Computed values

When Hf3FeIr2 (space group P4/mmm) (-1.2% biaxial strain in the (001) plane) is calculated with LDA, the spin polarisation in the vicinity of the Fermi level is 9.53 % and the largest atomic spin magnetic moment is 0.923 μB.
When Cd3Hg3Se5Te (space group No. 156) is calculated with MACE-MPA-0 (machine-learned potential), the atomic volume is 31.7 Å³ per atom.
When alpha-PbO2-type GeO2 (space group Pbcn) is calculated with HSE06, the calculated energy band gap is 4.10 eV. In experiments on GeO2 (amorphous), the optical gap is 5.63 eV.
When Zr3PdNiCuAl3 (space group No. 174) (-0.75% (11-20) biaxial strain) is calculated with EAM (force field), the atomic volume is 17.2 Å³ per atom.
We ran r²SCAN+D3(BJ) on alpha-carbon monoxide and found that its onset energy of strong light absorption (abs. coeff. 10/μm) is 6.415 eV, its optical reflectance for 589 nm light is 3.093 %, its real refractive index (589 nm) is 1.427, its k at 589 nm is 0.000, its real refractive index (193 nm) is 1.925 and its k at 193 nm is 0.146. Experiment gives CO (P213) a refractive index of 1.3 (film, at 632.8 nm, 20 K, laser interferometry).
When Al5BNP3As2 (space group No. 6) (under biaxial strain of +2% in the (100) plane, other dimensions fixed) is calculated with PET-MAD-S 1.6 (machine-learned potential), the energy relative to the unstrained structure is 9.564 meV atom⁻¹ and the mean in-plane stress σ∥ (positive = tensile) is 4.144 GPa.
We ran PBEsol on the cadmium mercury zinc sulfide CdHgZn2S4 (space group No. 39) and found that its ΔHf is -0.60 eV per atom.
We ran LDA on LaCuAl intermetallic (space group No. 187) and found that its electronic DOS in a window of about ±0.2 eV centered on the Fermi energy is 1.121 states/eV per atom and its Fermi velocity averaged over the Fermi surface is 2.697 10⁵ m/s.
We ran r²SCAN on TaPt3 intermetallic (space group No. 221) and found that its lattice constant a is 3.975 Å, its mass per unit volume is 20.26 g cm⁻³, its mean nearest-neighbour distance is 2.811 Å, its minimum distance from Ta to its nearest neighbors is 2.811 Å and its d_max from Ta to its first coordination shell is 2.811 Å.
We ran PBEsol on FePtNi14 intermetallic (space group No. 38) (-1.5% (100) biaxial strain) and found that its net magnetic moment μ is 0.71 Bohr magnetons per atom.
When Co6HfGe4 (space group P-6m2) is calculated with r²SCAN, the atomic volume is 12.6 Å³ per atom.
We ran rev-vdW-DF2 on the tantalum platinum selenide TaPtSe4 (space group No. 10) (pressure: 0.5 GPa) and found that its atomic volume is 22.2 Å³ per atom.
When samarium orthoarsenate (SmAsO4) (space group No. 88) (+1.6% (001) biaxial strain) is calculated with PBEsol (remark: doubtful), the minimum distance from O to its nearest neighbors is 1.714 Å and the d_max from O to its first coordination shell is 1.714 Å.
When Ag2CuGa2 intermetallic (space group No. 107) is calculated with r²SCAN+rVV10, the ΔHf is 0.03 eV per atom.
When TaTi2 intermetallic (space group No. 227) is calculated with PET-OMat-S (machine-learned potential) (remark: without LO-TO splitting), the highest phonon wavenumber at q = 0 (without LO–TO splitting) is 353 1/cm.
When the yttrium nickel boride YNi4B (space group No. 191) (pressure: 7.5 GPa) is calculated with PBEsol, the electronic DOS in a window of about ±0.4 eV centered on the Fermi energy is 0.550 states/eV per atom.
When Pb3ZnSTe3 (space group No. 160) is calculated with r²SCAN, the calculated energy band gap is 1.11 eV.
We ran HSE06 on Ce2Ag2O2TeS (space group No. 74) and found that its largest atomic spin magnetic moment is 0.959 μB.
We ran SOGGA on Sn3Br2I4 (space group No. 164) (remark: doubtful: it includes the strain energy of another functional's geometry) and found that its ΔHf is -0.76 eV per atom.
We ran PBEsol on the magnesium silver molybdenum selenide MgAg2MoSe4 (space group No. 82) (remark: not the ground state) and found that its atomic volume is 25.4 Å³ per atom.
When the titanium niobium antimonide Ti2NbSb (space group No. 40) (-2.25% (001) biaxial strain) is calculated with r²SCAN, the calculated energy band gap is 0.00 eV.
When Ba2CuH6 (space group I4/mmm) is calculated with SevenNet-0 (machine-learned potential), the K0 is 40 GPa.
When Co3PtNi2 (space group I41/amd) (-1.2% biaxial strain in the (001) plane) is calculated with PBEsol, the electronic DOS in a window of about ±0.4 eV centered on the Fermi energy is 1.194 states/eV per atom, the spin polarisation in the vicinity of the Fermi level is -60.24 %, the largest atomic spin magnetic moment is 1.697 μB, the energy relative to the unstrained structure is 3.281 meV atom⁻¹ and the mean in-plane stress σ∥ (positive = tensile) is -3.655 GPa.
When Mn7Ni intermetallic (space group No. 47) (+1.5% (001) biaxial strain) is calculated with SevenNet-0 (machine-learned potential), the energy relative to the unstrained structure is 1.523 meV atom⁻¹ and the mean in-plane stress σ∥ (positive = tensile) is 1.373 GPa.